{"compound": "NbWS2Se2", "system": "nanosheet", "method": "GGA-PBEsol", "lattice constant a [angstrom]": 3.287, "b [angstrom]": 5.704, "mean nearest-neighbor separation [angstrom]": 2.461, "distance between the outermost atomic planes [angstrom]": 3.381}
{"compound": "ScTaO4", "space_group": "P-4m2", "system": "at 10 GPa", "method": "GGA-PBEsol", "lattice constant a [angstrom]": 3.446, "c-axis lattice parameter [angstrom]": 5.029, "D_calc [g/cm^3]": 8.061, "mean nearest-neighbor separation [angstrom]": 2.007, "distance from tantalum to the closest atom in its first coordination shell [angstrom]": 1.975, "largest Ta–ligand distance in the first coordination shell [angstrom]": 1.975}
{"compound": "ordered MnTe0.75Se0.25", "space_group": "R-3m", "method": "GGA-PBEsol", "lattice constant a [angstrom]": 7.893, "c-axis lattice parameter [angstrom]": 9.645, "D_calc [g/cm^3]": 6.525, "mean nearest-neighbor separation [angstrom]": 2.788, "distance from tellurium to the closest atom in its first coordination shell [angstrom]": 2.788, "largest Te–ligand distance in the first coordination shell [angstrom]": 2.788}
{"compound": "NbW2Mo3", "space_group": "C2/m", "system": "-0.8% (010) biaxial strain", "method": "r²SCAN", "lattice constant a [angstrom]": 9.447, "b [angstrom]": 4.543, "c-axis lattice parameter [angstrom]": 5.457, "D_calc [g/cm^3]": 12.98, "mean nearest-neighbor separation [angstrom]": 2.723, "distance from tungsten to the closest atom in its first coordination shell [angstrom]": 2.720}
{"compound": "SnH4", "space_group": "Cmcm", "method": "GGA-PBEsol", "lattice constant a [angstrom]": 4.197, "b [angstrom]": 10.91, "c-axis lattice parameter [angstrom]": 4.483, "D_calc [g/cm^3]": 3.971, "mean nearest-neighbor separation [angstrom]": 1.111}
{"compound": "ordered In0.5Ga0.5As0.5Sb0.5", "space_group": "Pmm2", "method": "GGA-PBEsol", "lattice constant a [angstrom]": 4.287, "b [angstrom]": 4.326, "c-axis lattice parameter [angstrom]": 6.124, "D_calc [g/cm^3]": 5.574, "mean nearest-neighbor separation [angstrom]": 2.582, "distance from antimony to the closest atom in its first coordination shell [angstrom]": 2.636}
{"compound": "La3ReO8", "space_group": "Cmcm", "system": "uniaxial [100] strain of +0.5%", "method": "GGA-PBEsol", "lattice constant a [angstrom]": 8.670, "b [angstrom]": 12.29, "c-axis lattice parameter [angstrom]": 6.204, "D_calc [g/cm^3]": 7.345, "mean nearest-neighbor separation [angstrom]": 2.076, "distance from rhenium to the closest atom in its first coordination shell [angstrom]": 1.842}
{"compound": "Hf2TaS5Se", "space_group": "P3m1", "system": "+1% uniaxial strain along [1-100]", "method": "PBE+D3(BJ)", "lattice constant a [angstrom]": 3.551, "c-axis lattice parameter [angstrom]": 17.43, "D_calc [g/cm^3]": 6.822, "mean nearest-neighbor separation [angstrom]": 2.527, "distance from tantalum to the closest atom in its first coordination shell [angstrom]": 2.493, "largest Ta–ligand distance in the first coordination shell [angstrom]": 2.626}
{"compound": "RuNi2Si6", "space_group": "P-3m1", "system": "+1.6% biaxial strain in the (0001) plane", "method": "GGA-PBEsol", "lattice constant a [angstrom]": 3.914, "c-axis lattice parameter [angstrom]": 9.419, "D_calc [g/cm^3]": 5.141, "mean nearest-neighbor separation [angstrom]": 2.356, "distance from silicon to the closest atom in its first coordination shell [angstrom]": 2.316, "largest Si–ligand distance in the first coordination shell [angstrom]": 2.828}
{"compound": "Au2CuSn3", "space_group": "P-3m1", "system": "+1.5% uniaxial strain along [0001]", "method": "GGA-PBEsol", "lattice constant a [angstrom]": 4.249, "c-axis lattice parameter [angstrom]": 16.28, "D_calc [g/cm^3]": 10.62, "mean nearest-neighbor separation [angstrom]": 2.718, "distance from gold to the closest atom in its first coordination shell [angstrom]": 2.627, "mean transverse normal strain [%]": -0.445}
{"compound": "V2CO", "space_group": "R-3m", "system": "-1.5% (0001) biaxial strain", "method": "GGA-PBEsol", "lattice constant a [angstrom]": 2.881, "c-axis lattice parameter [angstrom]": 14.77, "D_calc [g/cm^3]": 6.094, "mean nearest-neighbor separation [angstrom]": 2.021, "distance from oxygen to the closest atom in its first coordination shell [angstrom]": 2.182, "largest O–ligand distance in the first coordination shell [angstrom]": 2.182}
{"compound": "GaAl6P7", "space_group": "R3m", "method": "GGA-PBEsol", "lattice constant a [angstrom]": 3.866, "c-axis lattice parameter [angstrom]": 66.26, "D_calc [g/cm^3]": 2.605, "mean nearest-neighbor separation [angstrom]": 2.366}
{"compound": "α-Ta5Si3", "system": "relaxed from Fmmm", "method": "GGA-PBEsol", "lattice constant a [angstrom]": 6.502, "c-axis lattice parameter [angstrom]": 11.82, "D_calc [g/cm^3]": 13.15, "mean nearest-neighbor separation [angstrom]": 2.550, "shortest Ta nearest-neighbor distance [angstrom]": 2.549, "experiment": "a = 6.516 Å (T2, tetragonal), density = 13.06 g/cm³ (given as specific gravity)"}
{"compound": "NaZnAs", "space_group": "P4/nmm", "system": "+0.75% (001) biaxial strain", "method": "GGA-PBEsol", "lattice constant a [angstrom]": 4.155, "c-axis lattice parameter [angstrom]": 7.013, "D_calc [g/cm^3]": 4.479, "mean nearest-neighbor separation [angstrom]": 2.728, "distance from arsenic to the closest atom in its first coordination shell [angstrom]": 2.576, "largest As–ligand distance in the first coordination shell [angstrom]": 2.576, "experiment": "unstrained NaZnAs (C38, P4/nmm): a = 4.176, c = 7.088 Å"}
{"compound": "Sb2SSeI2", "space_group": "Pmn21", "method": "PBE+D3(BJ)", "lattice constant a [angstrom]": 4.082, "b [angstrom]": 8.547, "c-axis lattice parameter [angstrom]": 10.25, "D_calc [g/cm^3]": 5.651, "mean nearest-neighbor separation [angstrom]": 2.764, "distance from iodine to the closest atom in its first coordination shell [angstrom]": 3.125}
{"compound": "dolomite-type SrB2SnO6", "space_group": "R-3", "system": "+2% biaxial strain in the (0001) plane", "method": "GGA-PBE", "lattice constant a [angstrom]": 5.100, "c-axis lattice parameter [angstrom]": 16.71, "D_calc [g/cm^3]": 4.287, "mean nearest-neighbor separation [angstrom]": 1.584, "distance from oxygen to the closest atom in its first coordination shell [angstrom]": 1.393, "largest O–ligand distance in the first coordination shell [angstrom]": 1.393, "experiment": "unstrained SrB2SnO6 (R-3): a = 4.941, c = 16.768 Å (diffraction)"}